compound; symmetry; case; method; remark; average volume per atom [Å3/atom]; measured
W7Ta; P4/mmm, No. 123; (100) biaxial strain, ε = -1%; PET-MAD-S 1.6 (machine-learned potential); -; 16.0; -
ScIr2Al; Fm-3m; -; HSE06; -; 14.8; -
Ga2TeS; R3m; -3% uniaxial strain along [1-100]; HSE06+D3; -; 26.0; -
In (indium metal); Pm-3n, No. 223; -; HSE06; -; 27.4; In (I4/mmm): volume = 26.14 Å³/atom (diffraction)
InMg3Zn4La4; Pm, No. 6; -; HSE06; -; 25.7; -
SnMoV2; Ama2, No. 40; (010) biaxial strain, ε = +1.5%; r2SCAN; -; 15.8; -
AgCoW2; Pmm2, No. 25; at a pressure of 4 GPa; PBEsol; -; 14.1; -
Co4PtPd2Ni3; P4mm; at 10 GPa; PBEsol; -; 11.4; -
ScAu2AsSe4; I-4, No. 82; -; PET-OMat-S (machine-learned potential); -; 27.7; -
AgAuS; Ima2; P1 order with 50% unlike pairs; HSE06+D3; -; 23.2; -
Pt2La3Ge2; Immm, No. 71; -; r2SCAN+rVV10; -; 25.1; -
HgAg2GeSe2Te2; Ama2, No. 40; -; PBEsol; doubtful: it relaxed to a cell whose proportions differ from the given one's by over 8%; 28.8; -